ZrTaNb₂N₄ in No. 156, biaxial ε_∥ = +1.2%, (0001) plane
functional: LDA
volume: 10.8 Å³ per atom

mikasaite (Fe₂S₃O₁₂), biaxial ε_∥ = -1%, (0001) plane
functional: MACE-MPA-0 (machine-learned potential)
volume: 13.5 Å³ per atom
experiment: unstrained Fe2S3O12 (R-3): volume 12.75 Å³/atom (diffraction)

HfWN₂ in No. 187
functional: rev-vdW-DF2
volume: 12.5 Å³ per atom

YGe3 in Cmcm
functional: r2SCAN
volume: 20.7 Å³ per atom

trigonal Te in No. 152
functional: r2SCAN
volume: 35.8 Å³ per atom
experiment: volume 34.00 Å³/atom (diffraction)

InAl2As3 in P3m1
functional: r2SCAN+rVV10
volume: 21.2 Å³ per atom

B1 PbTe
functional: PET-OMat-S (machine-learned potential)
volume: 35.5 Å³ per atom
experiment: volume 33.90 Å³/atom (diffraction)

Cs2HfI6 in Fm-3m
functional: PBE
remark: doubtful
volume: 48.1 Å³ per atom
experiment: volume 43.46 Å³/atom (diffraction)

ZrSiO₄ in No. 3
functional: r2SCAN
volume: 15.6 Å³ per atom
experiment: ZrSiO4 (I41/amd): volume 10.95 Å³/atom (diffraction)

ZrTi₂Nb₂N₅ in No. 160
functional: PET-MAD-S 1.6 (machine-learned potential)
volume: 10.6 Å³ per atom

Ti₃VC₂N₂ in No. 8, biaxial ε_∥ = -3.6%, (001) plane
functional: PW91
volume: 9.2 Å³ per atom

WMoS₄ in No. 187, biaxial ε_∥ = -1%, (0001) plane
functional: LDA
volume: 16.7 Å³ per atom

MoSTe in No. 164, biaxial ε_∥ = +1.6%, (0001) plane
functional: SevenNet-l3i5+D3(BJ) (machine-learned potential)
volume: 21.2 Å³ per atom

ZrTiN2O in Cm
functional: PBEsol
volume: 10.8 Å³ per atom

Hf₃CN₂ in No. 12
functional: LDA
volume: 11.5 Å³ per atom

InGaSeTe in P-6m2, -0.5% biaxial strain in the (0001) plane
functional: PET-OMat-S+D3(BJ) (machine-learned potential)
volume: 29.5 Å³ per atom

CuTaS₃ in No. 62, biaxial ε_∥ = +0.5%, (001) plane
functional: PBEsol
volume: 19.1 Å³ per atom
experiment: unstrained CuTaS3 (Pnma): volume 19.80 Å³/atom (diffraction)

LaTaO₄ in No. 166
functional: PET-OMat-S+D3(BJ) (machine-learned potential)
volume: 12.3 Å³ per atom
experiment: LaTaO4 (Cmc21): volume 13.70 Å³/atom (diffraction)

Ta2WReS8 in Pmm2, +2% biaxial strain in the (010) plane
functional: PBE+D3(BJ)
volume: 18.5 Å³ per atom

SiC in No. 69
functional: PBEsol
volume: 11.3 Å³ per atom
experiment: SiC (R3m): volume 10.33 Å³/atom (diffraction)

WSTe in No. 160, at 2 GPa
functional: PBE+D3(BJ)
volume: 19.6 Å³ per atom

Cs₄V₂S₅ in No. 8
functional: PET-OMat-S (machine-learned potential)
volume: 43.6 Å³ per atom

Ba2TiSnO6 in Pmm2, at 9 GPa
functional: PET-MAD-S 1.6+D3(BJ) (machine-learned potential)
volume: 12.7 Å³ per atom

beta1-K₂ThF₆
functional: r2SCAN
volume: 15.8 Å³ per atom